First-principles data

Task: estimate the r²SCAN result for Ti3SiGe4 in P-43m (remark: doubtful: it includes the strain energy of another functional's geometry).
Answer: formation energy per atom 0.4 eV per atom

Q: What does HSE06 give for a two-dimensional (2D) nanosheet of CuSbBr4?
A: The ionization energy is 5.9 eV.

Q: What does HSE06 give for RuO2 in I41/amd?
A: The computed band gap Eg is 0.0 eV.
Measurements on RuO2 (rutile, P42/mnm) find a band gap of 0 eV (metallic, no gap).

Task: estimate the PBE+D3(BJ) result for hexagonal intermetallic Na2MgSn in No. 194 (remark: doubtful: the cell isn't fully relaxed).
Answer: atomic volume 27 A^3/atom
As measured, it has a volume of 27.85 Å³/atom (293 K, diffraction).

Task: estimate the HSE06@PBE result for monoclinic SrAgAsS3 in No. 9.
Answer: computed band gap Eg 3.0 eV

Task: estimate the LDA result for tetragonal PbGeO2 in No. 129.
Answer: computed smallest valence-to-conduction band gap at the same k-point 1.581 eV

Task: estimate the r2SCAN+rVV10 result for monoclinic K2Cs2NCl in No. 6 (constrained to the Cs2Rb2NCl lattice).
Answer: DOS near EF (about ±0.4 eV) 0.264 states/eV per atom

Q: What does r²SCAN give for orthorhombic ordered PtGe0.25Si0.75 in No. 36 (+1% (001) biaxial strain)?
A: The lattice constant a is 7.351 angstrom, the b-axis lattice constant is 12.14 angstrom, the c-axis lattice parameter is 5.600 angstrom, the density is 12.46 g/cm^3, the average nearest-neighbour interatomic distance is 2.428 angstrom and the minimum first-shell coordination distance d_min of Pt is 2.409 angstrom.

Task: estimate the PBE result for beta-Si3N4 (under uniaxial strain of +3.6% in the [1-100] direction, other dimensions fixed).
Answer: computed band gap Eg 4.2 eV
As measured, unstrained Si3N4 (amorphous) has a band gap of 5.0 eV (298 K).

Q: What does r²SCAN give for rhombohedral indium tungsten oxide (In6WO12) in No. 148 (-0.5% strain applied along the [1-100] axis)?
A: The atomic volume is 12 A^3/atom.
Measurements on unstrained In6WO12 (R-3) find a volume of 12.19 Å³/atom (diffraction).

Q: What does PBEsol give for orthorhombic intermetallic Mg2ScTa in No. 25?
A: The distance from Sc to its farthest first-shell neighbor is 3.175 angstrom.

Q: What does r2SCAN+rVV10 give for rhombohedral ordered Sn0.5Ge0.5S0.5Te0.5 in No. 160?
A: The computed band gap Eg is 0.5 eV.

Q: What does MACE-MPA-0+D3(BJ) (machine-learned potential) give for CsSnI2Br in P4/mmm (+2.4% biaxial strain in the (001) plane) (remark: without LO-TO splitting)?
A: The top zone-centre optical mode is 52 cm-1.

Q: What does PBEsol give for rhombohedral gallium nickel oxide (GaNiO3) in No. 148 (remark: not the ground state)?
A: The atomic volume is 9 A^3/atom.

Q: What does SevenNet-0 (machine-learned potential) give for monoclinic ordered Hf0.5Zr0.5SiO4 in No. 12?
A: The atomic volume is 14 A^3/atom.

Task: estimate the PW91 result for face-centered cubic Ti.
Answer: bulk modulus K 108 GPa
In experiments on Ti (P63/mmc), the bulk modulus is 108 GPa (polycrystal, 293 K).

Task: estimate the PBE result for orthorhombic intermetallic TiAlNb5Ru7 in No. 38.
Answer: distance from Nb to its farthest first-shell neighbor 3.351 angstrom

Task: estimate the Stillinger-Weber (force field) result for orthorhombic ordered HgS0.4Se0.4Te0.2 in No. 44.
Answer: atomic volume 28 A^3/atom

Q: What does LDA give for Ba4Zr3TaO12 in Im-3m?
A: The atomic volume is 14 A^3/atom.

Q: What does PBE0@PBE give for 2H-SiC (-1.5% (0001) biaxial strain)?
A: The computed band gap Eg is 3.6 eV.
As measured, unstrained SiC (2H, P63mc) has a band gap of 3.2 eV.

Q: What does LDA give for trigonal ordered In0.25Ga0.75Te0.5Se0.5 in No. 156 (P = 2 GPa) (remark: doubtful: the gap is so narrow that the bands may be crossed or inverted)?
A: The computed smallest valence-to-conduction band gap at the same k-point is 0.077 eV.

Q: What does r2SCAN+D3(BJ) give for rhombohedral LiPO3 in No. 160?
A: The atomic volume is 14 A^3/atom.
Measurements on LiPO3 (P21/c) find a volume of 11.91 Å³/atom (diffraction).

Task: estimate the PBE result for trigonal Zn3S2Se in No. 156.
Answer: computed band gap Eg 1.4 eV

Task: estimate the HSE06@PBE result for rhombohedral indium gallium oxide (InGaO3) in No. 148 (+2% (0001) biaxial strain).
Answer: computed band gap Eg 2.7 eV
Experiment gives unstrained InGaO3 (β-Ga2O3 type, C2/m) a band gap of 3.3 eV (approximate).

Task: estimate the PBEsol result for rhombohedral ordered Ge2.5Si1.5C in No. 160 (+3% (0001) biaxial strain).
Answer: out-of-plane strain ε⊥ for the (0001) orientation -1.258 %

Task: estimate the SevenNet-0 (machine-learned potential) result for tetragonal InBiO2S in No. 107.
Answer: formation energy per atom -1.0 eV per atom

Task: estimate the PBE result for monoclinic Y2GeSnO7 in No. 8 (-2.25% (010) biaxial strain).
Answer: electron band mass 0.45 m_0

Task: estimate the PBEsol result for a two-dimensional (2D) nanosheet of sodium bismuth chloride (NaBiCl4).
Answer: electron band mass 0.59 m_0

Q: What does PBE give for tetragonal ordered Hf0.5Zr0.5O2 in No. 115?
A: The VRH Young's modulus is 132.6 GPa and the ν (Hill average) is 0.373.

Q: What does LDA give for monoclinic GeSSe in No. 12 (remark: doubtful: it includes the strain energy of another functional's geometry)?
A: The formation energy per atom is -0.2 eV per atom.

Task: estimate the LDA result for AlScTa2O8 in P2 (at 8 GPa).
Answer: atomic volume 10 A^3/atom

Q: What does PBE+U give for Gd3Y2Zn2 in P63/mmc?
A: The maximum local spin moment is 7.080 μ_B.